Calculated properties

intermetallic Y6Fe2Ga [Immm, #71] was studied in r²SCAN, where its largest spin moment within a sphere equals 2.38 μB.

Within r²SCAN+rVV10, cerium scandium iodide (CeSc2I6) [C2/m, #12] is found to have a largest spin moment within a sphere of 1.50 μB.

magnesium nickel palladium fluoride (MgNiPdF6) [P4_2nm, #102] was studied in r²SCAN+U, where its largest spin moment within a sphere equals 1.75 μB, its mean spin splitting in the top 1 eV of filled states equals 0.044 eV, its mean spin splitting in the bottom 1 eV of empty states equals 0.069 eV and its best other order less best altermagnet equals 0.2 meV per magnetic atom.

When NiSO4 (Cmcm) is measured, the ordered moment is 2.1 μB (CrVO4 type, for Ni, neutron diffraction). Within r²SCAN+U, NiSO4 [Cmcm] is found to have a largest spin moment within a sphere of 1.73 μB and a best other order less best altermagnet of -2.4 meV per magnetic atom.

Within r²SCAN, intermetallic U3Pt3Sn4 [I-43d, #220] is found to have a largest spin moment within a sphere of 2.33 μB, a mean spin splitting in the top 1 eV of filled states of 0.020 eV, a mean spin splitting in the bottom 1 eV of empty states of 0.036 eV, a largest spin polarisation of a current of 19 % and a best other order less best altermagnet of 4.8 meV per magnetic atom.

In experiments on Cr2F5 (C2/c), the ordered moment is 2.66 μB (for Cr, 2 K, neutron powder diffraction). Within r²SCAN+U, Cr2F5 (dichromium pentafluoride) [C2/c, #15] is found to have a largest spin moment within a sphere of 3.06 μB and a best other order less best altermagnet of -0.5 meV per magnetic atom.

intermetallic Ti2Co2Pt [P4/mbm, #127] was studied in r²SCAN, where its largest spin moment within a sphere equals 1.07 μB, its mean spin splitting in the top 1 eV of filled states equals 0.050 eV, its mean spin splitting in the bottom 1 eV of empty states equals 0.066 eV, its largest spin polarisation of a current equals 51 % and its best other order less best altermagnet equals 8.2 meV per magnetic atom.

manganese aluminum germanide (Mn2Al5Ge5) [Cmcm, #63] was studied in r²SCAN, where its largest spin moment within a sphere equals 2.98 μB and its best other order less best altermagnet equals -185 meV per magnetic atom.

copper uranium oxide (CuU3O10) [P-1, #2] was studied in r²SCAN+U, where its largest spin moment within a sphere equals 0.72 μB.

rubidium potassium technetium chloride (RbKTcCl6) [P-31c, #163] was studied in r²SCAN+rVV10, where its largest spin moment within a sphere equals 2.07 μB.

iron bismuth arsenide (Fe4BiAs12) [Im-3, #204] was studied in r²SCAN, where its largest spin moment within a sphere equals 1.35 μB and its best other order less best altermagnet equals -9.1 meV per magnetic atom.

titanium tantalum oxide (TiTaO4) [Cmmm, #65] was studied in r²SCAN+U, where its largest spin moment within a sphere equals 0.69 μB.

Within r²SCAN+U, Bi3 Fe3 O12 Sr1 Ti1 [R3, #146] is found to have a largest spin moment within a sphere of 3.95 μB.

Within r²SCAN+U, calcium titanium tantalum oxide (Ca2TiTaO6) [P2_1/m, #11] is found to have a largest spin moment within a sphere of 0.66 μB and a best other order less best altermagnet of -7.4 meV per magnetic atom.

Within r²SCAN+U, manganese palladium oxide (MnPd3O6) [Cmmm, #65] is found to have a largest spin moment within a sphere of 4.20 μB.

Within r²SCAN, SrAl3AmO7 [Cmm2] is found to have a largest spin moment within a sphere of 5.43 μB and a best other order less best altermagnet of -0.3 meV per magnetic atom.